[DFT-PBEsol] tetragonal Ca4Pd2N in I4/mmm: mean density of states in a window of roughly ±0.2 eV centred on EF = 0.499 states/eV per atom, Voigt–Reuss–Hill shear modulus = 20.44 GPa, Young's modulus (Voigt–Reuss–Hill average) = 54.25 GPa, elastic stiffness coefficient c11 = 100.3 GPa, elastic stiffness coefficient c12 = 19.15 GPa, elastic stiffness coefficient c13 = 36.57 GPa
[HLE17] orthorhombic CZGS, cobalt at the copper position, 25% Co-doped: total spin magnetic moment of the cell = 2 μ_B, maximum local spin moment = 1.888 μ_B
[DFT-HSE06] MgSn4Te5 in R-3m, (11-20) surface, 8.8 Å film: theoretical direct gap Eg,dir = 1.489 eV
[DFT-HSE06] monoclinic Hg3Zn3Se3STe2 in Cm: mass per unit volume = 6.637 g/cm^3, average distance from each atom to its closest neighbor = 2.525 Å, a-axis length = 15.74 Å, b lattice parameter = 4.280 Å, c-axis length = 10.20 Å, angle β between the conventional lattice vectors a and c = 105.6 degrees
[r2SCAN+rVV10] orthorhombic W2SSe3 in Imm2, neutral lithium at an interstitial site, simulation box of 24 atoms (remark: doubtful: the cells may differ in a second way, such as a distortion that only some of them made, so their differences needn't come from the stated change): max. displacement of host atoms = 1.068 Å
[DFT-HSE06] Sc5FeZn4 in P4/mmm: mean density of states in a window of roughly ±0.4 eV centred on EF = 0.503 states/eV per atom
[DFT-r2SCAN] Pt5Se3S in P1: mean interatomic distance between sulfur and its 4 nearest neighbouring atoms = 2.420 Å
[DFT-PBEsol] Hf2PtGa2 in C2/m, (100) surface, 9.0 Å film: mean density of states in a window of roughly ±0.2 eV centred on EF = 0.753 states/eV per atom
[DFT-PBEsol] hexagonal TaReSi in P-62m, (10-10) face, thickness t = 5.9 Å: mean density of states in a window of roughly ±0.2 eV centred on EF = 0.878 states/eV per atom
[DFT-PBEsol] La3Cu in P4/mmm: lowest ω_opt(Γ) (< 0 if imaginary) = 49.34 cm⁻¹
[DFT-HSE06] CaBi2O6 in P-31m, (11-20) surface, 11.1 Å film: theoretical energy band gap = 2.37 eV
[EAM (force field)] tetragonal PdNiAu6 in I4/mmm, (100) face, thickness t = 8.1 Å: surface energy σ = 1.15 J/m2
[BLYP] Ca3Co2O6 in R-3c (remark: doubtful): theoretical largest spacing between adjacent energy levels near the Fermi level = 0.867 eV; vs measured: Ca3Co2O6 (R-3c): band gap = 1.35 eV (film, UV-visible absorption)
[DFT-r2SCAN] trigonal potassium chromium disulfide (KCrS2) in P-3m1, (10-10) face, thickness t = 9.3 Å: maximum local spin moment = 3.108 μ_B
[r2SCAN+D3(BJ)-ATM] rhombohedral In8As3Sb5 in R3m, neutral indium vacancy (site 6 of 8), relative to the pure elements, supercell of 48 atoms (remark: doubtful: it includes the strain energy of another functional's geometry): formation enthalpy = 2.75 eV
[MACE-MPA-0 (machine-learned potential)] FeCoNi3 in Cmcm, (001) surface, 5.2 Å film: surface energy σ = 2.39 J/m2
[DFT-HSE06] tetragonal Sc2ZrIr9 in P4/mmm, neutral iridium on the scandium site, simulation box of 24 atoms: mean density of states in a window of roughly ±0.4 eV centred on EF = 0.517 states/eV per atom
[r2SCAN+D3(BJ)] tetragonal CuGaAl in P4/nmm, (100) face, thickness t = 10.2 Å (remark: doubtful): vacuum work function = 4.57 eV
[DFT-PBEsol] tetragonal ScRh2NiB in P4/mmm: mean density of states in a window of roughly ±0.4 eV centred on EF = 0.168 states/eV per atom
[TPSSh] orthorhombic strontium orthosilicate (Sr2SiO4) in Fddd, tin at the silicon position, substituted fraction x = 1/6: theoretical largest spacing between adjacent energy levels near the Fermi level = 4.532 eV, theoretical energy gap between occupied and unoccupied states = 4.532 eV
[DFT-PBEsol] MgLa2HfO6 in R-3: cell volume per atom = 12.9 Å^3/atom
[AM05] Cr2Pd9Sb in P4/mmm, neutral Sb-on-Pd antisite (site 1 of 4), 24-atom cell (remark: doubtful): total spin magnetic moment of the cell = 13.12 μ_B
[DFT-PBEsol] monoclinic Pt5Ag in Pm: mean density of states in a window of roughly ±0.4 eV centred on EF = 1.377 states/eV per atom
[PET-OMat-S (machine-learned potential)] Al2SiS in I-42d, (110) surface, 7.8 Å film: surface energy σ = 0.70 J/m2
[vdW-DF2] SbNO in Cc: mh* (harmonic average over directions) = 2.576 m_e
[DFT-PBEsol] In3Ga3P2As4 in P3m1, neutral In vacancy (next to 1 As and 3 P), 48-atom cell, from the pure elements (remark: doubtful): formation enthalpy = 3.56 eV
[DFT-r2SCAN] melilite-type strontium zinc silicate, bismuth at the silicon position, substituted fraction x = 1/8: total spin magnetic moment of the cell = 1 μ_B, maximum local spin moment = 0.365 μ_B
[SevenNet-0+D3(BJ) (machine-learned potential)] trigonal YSc2Al3N6 in P-3m1, neutral scandium on the yttrium site, relative to the pure elements, supercell of 48 atoms: formation enthalpy = -1.22 eV
[DFT-r2SCAN] tetragonal Y5RhAu4 in P4/mmm: mean density of states in a window of roughly ±0.2 eV centred on EF = 0.574 states/eV per atom
[DFT-PBEsol] Mg2RuPt9 in P4/mmm, Ir substituting for Pt (site 3 of 4), 1 in 18: mean density of states in a window of roughly ±0.4 eV centred on EF = 0.949 states/eV per atom
[SevenNet-l3i5+D3(BJ) (machine-learned potential)] tetragonal aluminum monoxycarbide (Al2CO) in I-42d, (110) face, thickness t = 9.4 Å: surface energy σ = 2.15 J/m2
[MS1] orthorhombic Nb2WSi6 in C222, aluminum at the silicon position (next to 2 Nb, 9 Si and 3 W), 16.7% Al-doped: mean density of states in a window of roughly ±0.4 eV centred on EF = 0.315 states/eV per atom